Calculated properties

rock-salt CaO (Fm-3m), at 3 GPa by PBE+D3(BJ) => mean atomic volume 13.4 Å^3/atom [experimental value: CaO (Fm-3m) at ambient pressure: volume 13.95 Å³/atom (298 K, diffraction)]
GaAlAsSb (P3m1), +3.6% uniaxial strain along [1-100] by PBE => min. optical phonon freq. at Γ (imag. as negative) 47.14 1/cm
Sc3InN4 (Pm-3m), -1.6% biaxial strain in the (001) plane by mBJ (remark: doubtful: the result may have an error that comes from the set-up or the analysis) => electron band mass 0.44 m0
Bi₂SbAsSe₃Te₃, sheet by HSE06 => theoretical min. direct gap 1.345 eV
wurtzite MgTe, at 1 GPa by PBE+D3(BJ) => mean atomic volume 32.1 Å^3/atom [experimental value: MgTe (P63mc) at ambient pressure: volume 32.42 Å³/atom (diffraction)]
Nb₂CP MAX phase by LAK => E_f -0.85 eV atom⁻¹
monoclinic SnTiMoTe₆ (Cm, No. 8) by PBE => mean atomic volume 29.0 Å^3/atom
SnSiC2 (P-4m2), +3% biaxial strain in the (110) plane by MACE-MPA-0 (machine-learned potential) => min. optical phonon freq. at Γ (imag. as negative) 190.9 1/cm
tetragonal InHgO (P4/mmm, No. 123) by PBE => average DOS within approximately ±0.2 eV of the Fermi level 0.401 states/eV per atom
tetragonal Mn₅Pd₅B₂ (I4̄, No. 82) by PBE => mean atomic volume 12.9 Å^3/atom
tetragonal GdSmNi₄B₄ (P4/mmm, No. 123) by PBE+U => mean atomic volume 12.4 Å^3/atom
trigonal GaAl₅N₆ (P31m, No. 157) by SevenNet-l3i5 (machine-learned potential) => bulk modulus B0 192 GPa